Sr₃Bi₂O₈ (R3̄m, #166)
functional: r2SCAN+D3(BJ)-ATM
lowest optical phonon at the zone centre (negative if imaginary): -126.9 cm⁻¹
mean electronic relative permittivity: 3.976
long-wavelength refractive index (mean over directions): 1.994

Zr₂As (P4/nmm, #129)
functional: r2SCAN meta-GGA
remark: without LO-TO splitting
highest zone-center phonon: 302 cm-1

VSi2I6 (C2/m)
functional: DFT-LDA
calculated band gap: 0.53 eV

zinc-blende aluminum phosphide (F4̄3m, #216), +1.2% axial strain in the [111] direction
functional: DFT-LDA
remark: without LO-TO splitting
highest zone-center phonon: 438 cm-1
lab value: unstrained AlP (F-43m): zone-centre TO phonon = 13.2 THz

PbSiO₄ (P2/c, #13)
functional: r2SCAN meta-GGA
volume: 10.5 Å³/atom

BaCu₂SiSe₂Te₂ (C2, #5)
functional: HSE06 hybrid DFT
remark: without LO-TO splitting
highest zone-center phonon: 413 cm-1

CdHgZn₂Te₄ (I4̄, #82)
functional: r2SCAN+D3(BJ)
calculated smallest direct gap: 1.000 eV

Cu₂CdSnS₂Se₂ (C2, #5), (001) plane strained biaxially by +1.5%, remaining dimensions unchanged
functional: M06-2X
calculated smallest direct gap: 3.576 eV

TiPtCuZn (I4̄m2, #119)
functional: HISS+SOC
density of states within about 0.2 eV of the Fermi level: 0.516 states/eV per atom
mean Fermi velocity: 4.279 10⁵ m/s

ScIrCoIn (F-43m)
functional: GAM
formation energy: -0.33 eV/atom

Ca3Sn2PbTe6 (C2/m), -0.5% biaxial strain in the (001) plane
functional: PET-OMAD-S (machine-learned potential)
remark: without LO-TO splitting
highest zone-center phonon: 171 cm-1

rubidium hexafluoroantimonate (Fm3̄m, #225)
functional: PET-MAD-S 1.6 (machine-learned potential)
volume: 25.5 Å³/atom

PbZn₃Se₃Te (Pmm2, #25)
functional: HISS
remark: doubtful
hole mass (harmonic mean over directions): 0.353 m_e

lead(II) bromide (P4₂/mnm, #136)
functional: HSE06 hybrid DFT
calculated band gap: 3.36 eV
lab value: PbBr2 (Pnma): band gap = 4.1 eV (8 K, two-photon excitation spectroscopy)

Ca₄Se₃Te (I4/mmm, #139)
functional: DFT (PBEsol)
elastic constant C13: 17.47 GPa
elastic constant C33: 112.1 GPa
elastic constant C44: 24.52 GPa
Poisson's ratio (Hill average): 0.231
longitudinal speed of sound in a polycrystal: 4.721 km/s
transverse speed of sound in a polycrystal: 2.792 km/s

emplectite (CuBiS₂), external pressure of 3 GPa
functional: DFT (PBEsol)
remark: without LO-TO splitting
highest zone-center phonon: 348 cm-1

MoCo2 (Immm)
functional: r2SCAN meta-GGA
density of states within about 0.2 eV of the Fermi level: 0.821 states/eV per atom
mean Fermi velocity: 3.461 10⁵ m/s
spin polarisation near the Fermi level: -39.83 %
largest spin moment on one atom: 1.411 μB

KLi₂BiS₄ (I4̄2m, #121)
functional: AK13
mean electronic relative permittivity: 4.144
long-wavelength refractive index (mean over directions): 2.036

CaBe2N2 (I4/mcm)
functional: PET-OMAD-S (machine-learned potential)
volume: 10.3 Å³/atom
lab value: volume = 10.64 Å³/atom (diffraction)

Cs3TaTe2Po2 (Fmm2)
functional: r2SCAN+rVV10
volume: 48.3 Å³/atom

Ti₃Mn₃IrRh₂Sn₃ (Imm2, #44)
functional: PET-OMat-S (machine-learned potential)
bulk modulus: 185 GPa

InGaB₂P₄ (Amm2, #38)
functional: DFT (PBEsol)
lattice constant a: 3.515 Å
lattice constant b: 7.054 Å
lattice constant c: 10.68 Å
density: 4.141 g/cm³
mean distance to the nearest neighbour: 2.127 Å

Li5CuO4 (C2/m), -1% biaxial strain in the (100) plane
functional: PBEsol+DMFT
largest lasting moment of a d shell in the paramagnet: 0.028 μB
largest instantaneous moment of a d shell: 0.817 μB

ScTiW4 (F-43m)
functional: BEEF-vdW
volume: 18.0 Å³/atom